compound & symmetry & case & method & result & observed \\
\hline
Mg2AuAlTe4 & I-42m & - & HSE06 & lattice constant a 6.365 Å; lattice constant c 12.56 Å; density 5.108 g/cm³; mean distance to the nearest neighbour 2.688 Å & - \\
orthorhombic Sr2Ta2O7 & Cmc2_1 & uniaxial strain ∥ [010]: +1.5% & r²SCAN & lattice constant a 3.956 Å; lattice constant b 27.77 Å; lattice constant c 5.696 Å; density 6.891 g/cm³; mean distance to the nearest neighbour 2.050 Å; shortest distance from O to its first shell of neighbours 1.872 Å & Sr2Ta2O7 (Cmc21): a = 3.94, b = 27.15, c = 5.692 Å (diffraction, on the paper's own axes) \\
monoclinic YWN3 & C2/c & pressurized to 7.5 GPa & HSE06 & lattice constant a 10.63 Å; lattice constant b 9.035 Å; lattice constant c 5.976 Å; density 7.657 g/cm³; mean distance to the nearest neighbour 1.908 Å; shortest distance from W to its first shell of neighbours 1.763 Å & - \\
Pb2Sn2Se3Te & P4mm & - & r²SCAN & lattice constant a 4.387 Å; lattice constant c 12.60 Å; density 6.961 g/cm³; mean distance to the nearest neighbour 2.921 Å & - \\